DFT results

compound  symmetry  system  theory  remark  result  experiment
monoclinic lutetia  -  -  HSE06  -  shortest nearest-neighbor distance 2.147 Å  -
AlB2-type MgB2  P6/mmm  Ni substituting for Mg, 1 in 8  MACE-MPA-0 (machine-learned potential)  -  energy of substitution 0.3 eV  -
beryllium telluride (BeTe)  P42/mnm, #136  -  HSE06  -  computed widest band gap in the vicinity of the Fermi level 2.629 eV; computed electronic gap between occupied and empty levels 2.629 eV  BeTe (zincblende, F-43m): band gap 2.7 eV
Co2InNb2(101) surface  P4/mbm, #127  t_film = 5.6 Å  HSE06  doubtful: it includes the strain energy of another functional's geometry  surface energy per unit area 2.1 J m-2  -
scheelite lutetium orthovanadate  -  Dy_Lu, Dy doping level: 25%  PBEsol  -  cell spin magnetic moment 5 Bohr magnetons; largest single-site spin moment (m_max) 4.873 Bohr magnetons  -
AlCo2Si2  P-3m1, #164  Sn_Si, site fraction 1/18  r2SCAN+SOC  -  electronic density of states near the Fermi level (within about 0.4 eV) 0.330 states/eV per atom  -
Ni7Ta  P-6m2, #187  -  r2SCAN  -  unit cell dimension a 5.046 Å; length of lattice vector c 4.077 Å  -
TiGaF6  R-3  neutral Ga vacancy, 32-atom cell  r2SCAN  -  average outward relaxation of the first-neighbor shell around the defect 0.235 Å; displacement d_max of the most displaced host atom 0.239 Å  -
AuNi3Sn3  Cm, #8  -  r2SCAN  -  average volume per atom 17 Å³/atom  -
MoAl4  Cm  Bi substituting for Al (site 4 of 7), 1 in 24  HSE06  -  energy of substitution 1.2 eV  -
AgCu5Sb2Sn2  Pm, #6  -  PBEsol  -  electronic density of states near the Fermi level (within about 0.4 eV) 0.367 states/eV per atom; shear modulus (VRH average) 14.98 GPa; VRH Young's modulus 42.76 GPa; highest zone-center phonon frequency of the computed cell 192.3 cm-1; formation energy referenced to the P21/m phases of Ag3SnSb and Cu3SnSb 16.62 meV atom⁻¹; Poisson's ratio (Voigt–Reuss–Hill average) 0.427  -
HfSSe  P1, #1  As_Se (site 1 of 5), site fraction 1/10  TM  doubtful: it includes the strain energy of another functional's geometry  energy of substitution 2.2 eV  -
Sb4Ti  Cmmm, #65  -  SevenNet-0 (machine-learned potential)  -  shear modulus (VRH average) 11.57 GPa; VRH Young's modulus 32.80 GPa; highest zone-center phonon frequency of the computed cell 159.2 cm-1; Poisson's ratio (Voigt–Reuss–Hill average) 0.417; longitudinal sound velocity v_l (polycrystalline) 3.439 km/s; transverse wave speed c_T in a polycrystalline solid 1.294 km/s  -
wolframite-type FeMoO4  P2/c  (001) surface, 7.3 Å film  r2SCAN  -  surface energy per unit area 1.0 J m-2  -
GeIrP(110) surface  Pmn21, #31  t_film = 10.1 Å  PBEsol  -  surface energy per unit area 1.5 J m-2  -
Sc2NbSi2  P4/mbm  (101) surface, 13.0 Å film  optPBE-vdW  -  E_vac − E_F 3.8 eV  -
AuCu2Ni6Sn3  I4/mmm, #139  H_i^0, 24-atom supercell, elemental reference states  HSE06  doubtful: it includes the strain energy of another functional's geometry  E_f 0.5 eV  -
calcium silicon nitride (CaSiN2)  I-42d, #122  -  HSE06  -  unit cell dimension a 5.219 Å; length of lattice vector c 7.034 Å  -
AlCr7Ta3V  P3m1, #156  -  LAK  -  electronic density of states near the Fermi level (within about 0.4 eV) 0.699 states/eV per atom  -
ZrNi2Si  P63/mmc  (10-10) surface, 10.2 Å film  PBEsol  -  E_vac − E_F 3.7 eV  -
LaMg6Y  P4/mmm, #123  -  r2SCAN  -  electronic density of states near the Fermi level (within about 0.4 eV) 0.442 states/eV per atom; shear modulus (VRH average) 28.51 GPa; VRH Young's modulus 69.07 GPa; C11 88.07 GPa; C12 4.01 GPa; C13 28.60 GPa  -
Al2InIr3  P4/mmm, #123  V_Ir^0 (8-fold site), 24 atoms per supercell  r2SCAN+SOC  -  electronic density of states near the Fermi level (within about 0.4 eV) 0.270 states/eV per atom  -
WC-type HfS  P-6m2  -  MGGAC  -  electronic density of states near the Fermi level (within about 0.4 eV) 0.078 states/eV per atom  -
AuBaS3Sc(110) surface  Cmcm, #63  t_film = 7.6 Å  HISS  -  EA 2.8 eV  -